Simulation summary

formula; space group; case; functional; remark; result; experimental value
Li2CdSiS4; I-4; -; r2SCAN; -; formation energy -1.15 eV per atom; -
Ni8In3Bi; P-6m2; at 1.5 GPa; PBEsol; -; calculated band gap 0.00 eV; -
In2AlP2Sb; Imm2; +2% uniaxial strain along [001], other dimensions held; WC; doubtful: the gap is so narrow that the bands may be crossed or inverted; calculated smallest direct gap 0.080 eV; -
CdI2; -; sheet; WC; -; hole mass (harmonic mean over directions) 0.757 m_e; -
NiO; R-3m; -; LDA; -; "elastic constant C44 109.6 GPa; largest spin moment on one atom 1.199 μB; Poisson's ratio (Hill average) 0.364; longitudinal speed of sound in a polycrystal 6.922 km/s; transverse speed of sound in a polycrystal 3.200 km/s; elastic Debye temperature 528.0 K"; ordered moment 2 μB (rhombohedral, for Ni, neutron diffraction), Poisson's ratio 0.28 (single crystal, 298 K, Voigt-Reuss-Hill average of measured pseudocubic elastic constants), longitudinal speed of sound 6.58 km/s (trigonal, single crystal, 296 K, Hill average from single-crystal constants, ultrasonic pulse), transverse speed of sound 3.651 km/s (trigonal, single crystal, 296 K, Hill average from single-crystal constants, ultrasonic pulse), Debye temperature 571.8 K (trigonal, single crystal, 300 K, from elastic constants, ultrasonic pulse)
SnSi5C6; P3m1; -; HSE06@PBE; -; calculated band gap 1.61 eV; -
Bi2SbS3; P-3m1; on the lattice of Bi2SbSe3; PBEsol; -; density of states within about 0.2 eV of the Fermi level 0.584 states/eV per atom; -
NaSbTe2; P4/mmm; -; PBE; -; calculated band gap 0.00 eV; NaSbTe2 (alloy, Fm-3m): band gap 0.47 eV